First-principles data

As measured, SnO (P4/nmm) has a volume of 17.46 Å³/atom (diffraction). We ran rVV10 on SnO (Pmn2$_1$, #31) and found that its V/N is 19.7 Å³/atom.

We ran DFT (LDA) on Pb$_4$SnS$_3$Te$_2$ (I4mm, #107) (+1.5% (001) biaxial strain) and found that its V/N is 28.6 Å³/atom.

Experimentally, ZrCl4 (P2/c) has a volume of 27.82 Å³/atom (diffraction). When ZrCl$_4$ (P2/c, #13) is calculated with DFT (LDA), the V/N is 24.6 Å³/atom.

We ran DFT (r2SCAN) on MgSnN2 (P3m1) and found that its V/N is 14.0 Å³/atom.